First-principles data

At the EAM (force field) level, PdNiPt8 (space group P4/m, No. 83) shows a lowest q = 0 optical phonon frequency ν_opt (minus sign if imaginary) of 79.69 1/cm.
At the PBEsol level, HgCd2Mg3Te6 (space group P3m1, No. 156) shows a me* of 0.08 m0.
At the PBEsol level, Cs2Ga2As2O (space group C2/m) (+6.75% shear strain between [100] and [010]) shows an energy difference ΔE with respect to the unstrained lattice of 8.631 meV per atom and a τ_shear of 1.575 GPa.
At the PBEsol level, ε-Ti2N (space group P42/mnm) shows an electronic DOS in a window of about ±0.4 eV centered on the Fermi energy of 0.504 states/eV per atom.
At the PET-MAD-S 1.6 (machine-learned potential) level, Al6P5As (space group P-4m2, No. 115) shows a C44 of 60.52 GPa, an isotropic Poisson ratio (VRH) of 0.250, an empirically estimated Vickers hardness of 6.994 GPa, a vL (polycrystal) of 7.324 km/s, a vt (polycrystal) of 4.227 km/s and a Debye temperature from elastic wave velocities of 507.1 K.
At the rSCAN level, Fe2LaSi (space group R-3m, No. 166) (remark: doubtful: it includes the strain energy of another functional's geometry) shows a ΔHf of -0.25 eV atom⁻¹.
According to r2SCANh, InPS3 (space group Immm, No. 71) has a computed bandgap energy of 2.27 eV.
According to r2SCAN, chalcopyrite InGaP2 (space group I-42d) has a ρ of 4.481 g/cc, an average distance from each atom to its closest neighbor of 2.416 angstrom, a length of lattice vector a of 5.691 angstrom, a cell length c of 11.28 angstrom and an average distance from the P site to its 4 nearest neighbors of 2.460 angstrom.
According to r2SCAN, Ta2La4Na2S11O (space group P1, No. 1) (at 4.5 GPa) has a d_max from La to its first coordination shell of 3.198 angstrom and a dilatation ΔV/V of -7.047 %.
According to RS-DDH, BaTeWO6 (space group P3) has a computed lowest direct band-gap energy E_dir of 5.043 eV.
According to HSEsol, Pd3W (space group P63/mmc, No. 194) (remark: without LO-TO splitting) has a highest phonon wavenumber at q = 0 (without LO–TO splitting) of 249 1/cm.
At the DD-RSH-CAM level, As4Se3SCl4 (space group Cm) shows a computed bandgap energy of 1.92 eV.
At the r2SCAN level, Sn2InAg (space group P4/mmm, No. 123) ([100]–[001] shear strain: +4.5%) (remark: doubtful) shows an energy difference ΔE with respect to the unstrained lattice of 0.474 meV per atom.
According to r2SCAN, ilmenite SnZnO3 (-3% biaxial strain parallel to (0001)) has an ε⊥ (normal to the (0001) plane) of 2.815 %.
At the r2SCAN level, Ti3VCr2N6 (space group C2/m) shows an average distance between Cr and its 6 nearest neighbours of 2.081 angstrom and an average distance between V and its 6 nearest neighbours of 2.112 angstrom.
At the PET-OMat-S (machine-learned potential) level, VZrTi2Ge2 (space group P-4m2, No. 115) (-1.5% (001) biaxial strain, out-of-plane dimension fixed) (remark: without LO-TO splitting) shows a highest phonon wavenumber at q = 0 (without LO–TO splitting) of 335 1/cm.
According to PBEsol, AlB2-type ZrB2 (space group P6/mmm) (+0.5% biaxial strain in the (10-10) plane) has an atomic volume of 10.2 A^3/atom. Measurements on unstrained ZrB2 (P6/mmm) find a volume of 10.18 Å³/atom (diffraction).
At the SCAN+rVV10 level, SnSe2 (space group I-42d, No. 122) (remark: doubtful: it relaxed to a cell whose proportions differ from the given one's by over 8%) shows an atomic volume of 30.3 A^3/atom. Experimentally, SnSe2 (P-3m1) has a volume of 25.73 Å³/atom (diffraction).
At the PBEsol level, Be2LiNaAs2 (space group P-3m1, No. 164) shows a computed bandgap energy of 1.32 eV.
According to r2SCAN+D3(BJ), V5In (space group Cmmm) has an electronic DOS in a window of about ±0.4 eV centered on the Fermi energy of 0.842 states/eV per atom.
At the DD-RSH-CAM level, ZnLiAs (space group P63mc, No. 186) shows a computed bandgap energy of 1.32 eV. Experiment gives ZnLiAs (F-43m) a band gap of 1.5 eV (direct).
At the r2SCAN+D3(BJ)-ATM level, TaSrNO2 (space group P4mm, No. 99) shows a static relative permittivity of 34.9. In experiments on TaSrNO2 (alloy, I4/mcm), the static permittivity is 80 (film, capacitance).
According to MACE-MPA-0 (machine-learned potential), V5Ti (space group C2/m, No. 12) has a ΔHf of 0.04 eV atom⁻¹.
At the HSE06 level, Al2ScSr (space group Amm2, No. 38) shows a computed bandgap energy of 0.00 eV.